{"formula": "Sr4PdPt", "sg": "I41/amd", "xc": "DFT-r2SCAN", "average volume per atom [Å³ per atom]": 33.8}
{"formula": "Al8Fe3", "sg": "C2/c", "xc": "DFT-r2SCAN", "average volume per atom [Å³ per atom]": 13.6}
{"formula": "kirchhoffite (BCsO6Si2)", "xc": "DFT-r2SCAN", "average volume per atom [Å³ per atom]": 13.8, "experiment": "volume 13.66 Å³/atom (diffraction)"}
{"formula": "Br4F2OsRb2", "sg": "C2/m", "xc": "r2SCAN+rVV10", "average volume per atom [Å³ per atom]": 27.8}
{"formula": "NdRbSe4Si", "sg": "P21/m", "xc": "r2SCAN+rVV10", "average volume per atom [Å³ per atom]": 29.1}
{"formula": "Ag7Pd2Sr3", "sg": "R-3m", "xc": "DFT-r2SCAN", "average volume per atom [Å³ per atom]": 21.9}
{"formula": "As3BaFe3", "sg": "P21/m", "xc": "DFT-r2SCAN", "average volume per atom [Å³ per atom]": 20.8}
{"formula": "Br3Ca3Ru", "sg": "P21/m", "xc": "r2SCAN+rVV10", "average volume per atom [Å³ per atom]": 29.9}
{"formula": "Ca2Ni2Sn", "sg": "Cmmm", "xc": "DFT-r2SCAN", "average volume per atom [Å³ per atom]": 21.2}
{"formula": "Mn2Nb", "sg": "Fd-3m", "xc": "DFT-r2SCAN", "average volume per atom [Å³ per atom]": 14.7}
{"formula": "Se2S", "sg": "C2", "xc": "r2SCAN+rVV10", "average volume per atom [Å³ per atom]": 26.1}
{"formula": "Ca12N2P5", "sg": "C2/m", "xc": "r2SCAN+rVV10", "average volume per atom [Å³ per atom]": 25.7}
{"formula": "AuSc2Se", "sg": "Cmcm", "xc": "DFT-r2SCAN", "average volume per atom [Å³ per atom]": 20.5}
{"formula": "NiPdY2", "sg": "Pmn21", "xc": "DFT-r2SCAN", "average volume per atom [Å³ per atom]": 21.2}
{"formula": "barium ditelluride", "sg": "C2/m", "xc": "r2SCAN+rVV10", "average volume per atom [Å³ per atom]": 40.0}
{"formula": "MgNbZn2", "sg": "P4/mmm", "xc": "DFT-r2SCAN", "average volume per atom [Å³ per atom]": 16.2}
{"formula": "MnSiSm", "sg": "P4/nmm", "xc": "DFT-r2SCAN", "average volume per atom [Å³ per atom]": 20.3}
{"formula": "Eu2H6Ru", "sg": "Fm-3m", "xc": "DFT-r2SCAN", "average volume per atom [Å³ per atom]": 11.6}
{"formula": "EuGd2Te4", "sg": "P2/m", "xc": "r2SCAN+rVV10", "average volume per atom [Å³ per atom]": 35.7}
{"formula": "Rb3ScTe6Y2", "sg": "C2/m", "xc": "r2SCAN+rVV10", "average volume per atom [Å³ per atom]": 35.8}
{"formula": "Ag2GdSe4Y", "sg": "Cmm2", "xc": "DFT-r2SCAN", "average volume per atom [Å³ per atom]": 24.9}
{"formula": "Al4MnNi5", "sg": "P4/mmm", "xc": "DFT-r2SCAN", "average volume per atom [Å³ per atom]": 11.9}
{"formula": "InSe8Ti5", "sg": "C2/m", "xc": "DFT-r2SCAN", "average volume per atom [Å³ per atom]": 21.6}
{"formula": "ZnAlSb2", "sg": "I-42d", "xc": "r2SCAN+rVV10", "average volume per atom [Å³ per atom]": 28.3}
{"formula": "GeSb2TeY4", "sg": "P2/m", "xc": "r2SCAN+rVV10", "average volume per atom [Å³ per atom]": 28.4}
{"formula": "Fe5P3Tm", "sg": "Pnma", "xc": "DFT-r2SCAN", "average volume per atom [Å³ per atom]": 13.1}
{"formula": "Ca2YZn2", "sg": "P4/mbm", "xc": "DFT-r2SCAN", "average volume per atom [Å³ per atom]": 27.3}
{"formula": "Cl2O2Pb2Zn", "sg": "C2/m", "xc": "r2SCAN+rVV10", "average volume per atom [Å³ per atom]": 19.7}
{"formula": "AgNi6S8", "sg": "R-3", "xc": "DFT-r2SCAN", "average volume per atom [Å³ per atom]": 16.2}
{"formula": "Bi2Sr2Zn", "sg": "Pbcm", "xc": "r2SCAN+rVV10", "average volume per atom [Å³ per atom]": 33.4}
{"formula": "ThPN3", "sg": "Cmcm", "xc": "DFT-r2SCAN", "average volume per atom [Å³ per atom]": 13.9}
{"formula": "Os2Pu", "sg": "Fd-3m", "xc": "DFT-r2SCAN", "average volume per atom [Å³ per atom]": 18.0, "experiment": "volume 17.79 Å³/atom (diffraction)"}